Simulation summary

ordered Ga0.5Al0.5N in No. 129, at 2.5 GPa by r²SCAN => lattice constant a 2.912 Å, lattice constant c 8.261 Å, density 5.913 g/cm³, mean distance to the nearest neighbour 2.020 Å, shortest distance from Al to its first shell of neighbours 1.988 Å, longest distance from Al to its first shell of neighbours 2.059 Å
WSe3 in Pm-3m by r²SCAN => lattice constant a 4.920 Å, density 5.867 g/cm³, mean distance to the nearest neighbour 2.460 Å, shortest distance from W to its first shell of neighbours 2.460 Å, longest distance from W to its first shell of neighbours 2.460 Å
Ba2TaO4 in I4/mmm, at 4 GPa by r²SCAN => lattice constant a 4.049 Å, lattice constant c 13.27 Å, density 7.929 g/cm³, mean distance to the nearest neighbour 2.195 Å, shortest distance from Ta to its first shell of neighbours 2.020 Å, longest distance from Ta to its first shell of neighbours 2.025 Å
B2 CoFe, -3% (111) biaxial strain by r²SCAN => lattice constant a 2.798 Å, density 8.712 g/cm³, mean distance to the nearest neighbour 2.397 Å, shortest distance from Fe to its first shell of neighbours 2.397 Å, longest distance from Fe to its first shell of neighbours 2.500 Å, strain normal to the (111) plane 1.731 %; vs expt.: unstrained CoFe (wairauite, Pm-3m): density = 8.2 g/cm³; unstrained CoFe (B2, Pm-3m): a = 2.85 Å (298 K)
AgTlTe in No. 62 by r²SCAN => lattice constant a 8.793 Å, lattice constant b 4.912 Å, lattice constant c 7.922 Å, density 8.539 g/cm³, mean distance to the nearest neighbour 2.999 Å; vs expt.: a = 8.775, b = 4.867, c = 7.763 Å (diffraction, on the paper's own axes)
PbSnSe2 in No. 59 by r²SCAN => lattice constant a 4.306 Å, lattice constant b 6.120 Å, lattice constant c 8.625 Å, density 7.070 g/cm³, mean distance to the nearest neighbour 3.018 Å
BaAg2SiSTe3 in Cm by HSE => lattice constant a 9.306 Å, lattice constant b 10.35 Å, lattice constant c 6.719 Å, density 5.389 g/cm³, mean distance to the nearest neighbour 2.531 Å, β of the conventional cell 130.7 °
PF3 in No. 40, at 0.5 GPa by r²SCAN+D3(BJ) (remark: doubtful) => lattice constant a 7.748 Å, lattice constant b 7.974 Å, lattice constant c 4.190 Å, change in volume -6.134 %
Y6In2O in No. 225 by r²SCAN => lattice constant a 9.688 Å, density 5.691 g/cm³, mean distance to the nearest neighbour 2.618 Å
SrLa2SnO6 in R-3 by r²SCAN => lattice constant a 6.122 Å, lattice constant c 14.45 Å, density 6.162 g/cm³, mean distance to the nearest neighbour 2.173 Å
Li2CuAs in No. 216 by r²SCAN => lattice constant a 5.931 Å, density 4.849 g/cm³, mean distance to the nearest neighbour 2.568 Å
ordered Cd0.5Mg0.5S in No. 31, uniaxial [001] strain of +1.2% by r²SCAN => lattice constant a 4.060 Å, lattice constant b 8.114 Å, lattice constant c 5.834 Å, density 3.471 g/cm³, mean distance to the nearest neighbour 2.473 Å, shortest distance from S to its first shell of neighbours 2.447 Å